Calculated properties

tetragonal ZnCaGe2O6 (P4/mmm) by PBE => volume per atom 10.7 A^3/atom [observed: ZnCaGe2O6 (C2/c): volume 12.01 Å³/atom (298 K, diffraction)]
trigonal selenium (P3221) by PBE+D3(BJ) (remark: doubtful: it relaxed to a cell whose proportions differ from the given one's by over 8%) => volume per atom 24.4 A^3/atom [observed: volume 27.26 Å³/atom (diffraction)]
rhombohedral lanthanum yttrium oxide La4Y2O9 (R3) by PBEsol => cell parameter a 6.620 Å, unit cell dimension c 17.88 Å, mass density 6.442 g/cm^3, ⟨d_NN⟩ 2.326 Å
tetragonal Fe2Co3Pt3 intermetallic (P-4m2), +1.2% uniaxial strain along [001] by MACE-MPA-0 (machine-learned potential) => E_strain 1.084 meV atom⁻¹, uniaxial stress (tension positive) 2.213 GPa
In2Ga3N2As3 (Imm2), -0.5% uniaxial strain along [100] by PBE => volume per atom 20.2 A^3/atom
trigonal magnesium cadmium zinc sulfide MgCdZnS3 (P3m1) by PBEsol (remark: doubtful) => directional harmonic mean hole mass ⟨1/m_h*⟩⁻¹ 0.676 mₑ
cubic ordered Ge0.5Si0.5O2 (F-43m) by PBEsol => Voigt-Reuss-Hill Poisson ratio ν_VRH 0.359, polycrystalline longitudinal sound velocity 8.787 km s⁻¹, transverse wave speed c_T in a polycrystalline solid 4.124 km s⁻¹, Θ_D (elastic) 518.8 K
Cd3ZnPbSeTe4 (C222), on the lattice of Cd3ZnHgSeTe4 by HSE06@PBE => computed bandgap 0.59 eV
Ga6Te3Se2S, 2D sheet by PBE0 (remark: doubtful) => CBM depth below vacuum 3.84 eV
baddeleyite titanium dioxide, -1.6% biaxial strain in the (001) plane by PBEsol => m_e* 1.82 mₑ [observed: unstrained TiO2 (anatase, I41/amd): electron mass 1 m_e (approximate)]
zinc-blende ZnTe, +2% biaxial strain in the (001) plane by PBE (remark: without LO-TO splitting) => maximum zone-center phonon frequency (no LO-TO splitting) 184 cm⁻¹ [observed: unstrained ZnTe (F-43m): highest zone-centre phonon 176.8 cm⁻¹ (inelastic neutron scattering at room temperature)]
InAlSe3 (R32) by PBEsol => volume per atom 22.9 A^3/atom
orthorhombic Nb2CN (Cmmm), P4/mmm order by PET-OMAD-S (machine-learned potential) => volume per atom 10.7 A^3/atom
monoclinic Co3TiHfGeSi3 (Pm) by WC => electronic DOS in a window of about ±0.2 eV centered on the Fermi energy 0.689 states/eV per atom
tetragonal TiMg intermetallic (P4/mmm) by PBE => electronic DOS in a window of about ±0.2 eV centered on the Fermi energy 1.006 states/eV per atom, average electron speed at the Fermi level 3.203 10⁵ m/s, spin polarization P close to the Fermi level 6.29 %, largest atomic spin magnetic moment 0.958 μB, energy per atom referenced to the CuPt-type structure 13.13 meV atom⁻¹
monoclinic ordered Rb0.5Na0.5HO (Pm) by PBE+D3 => computed minimum direct band gap 2.559 eV
tetragonal rubidium zirconium oxide Rb2Zr2O5 (P4/mmm) by SevenNet-0 (machine-learned potential) => volume per atom 17.4 A^3/atom
tetragonal hafnium oxide, +1.5% biaxial strain in the (001) plane by PBEsol (remark: without LO-TO splitting) => maximum zone-center phonon frequency (no LO-TO splitting) 655 cm⁻¹ [observed: unstrained HfO2 (monoclinic, P21/c): highest zone-centre phonon 774 cm⁻¹ (highest Raman-active mode, Raman spectroscopy)]
tetragonal titanium lead tantalum oxide TiPb2TaO6 (P4/mmm), at 12 GPa by PBE => volume per atom 12.4 A^3/atom
tetragonal ordered Ga0.5Al0.5Bi (P-4m2), +4.5% shear strain between [100] and [001] by PBEsol => E_strain 5.275 meV atom⁻¹, σ_shear 1.188 GPa
rhombohedral ordered Na0.5K0.5NbO3 (R3) by HSEsol => computed bandgap 3.50 eV
rhombohedral Co2CuAl2 intermetallic (R-3m), -2.4% biaxial strain in the (0001) plane by PBE => cell parameter a 2.620 Å, unit cell dimension c 31.14 Å, mass density 6.336 g/cm^3, ⟨d_NN⟩ 2.479 Å, first-shell Co bond distance (max.) 2.620 Å
tetragonal HfTi2CN2 (I4/mmm) by PBE => electronic DOS in a window of about ±0.2 eV centered on the Fermi energy 0.367 states/eV per atom
CdMgSSe (P3m1) by MACE-MPA-0 (machine-learned potential) => volume per atom 26.7 A^3/atom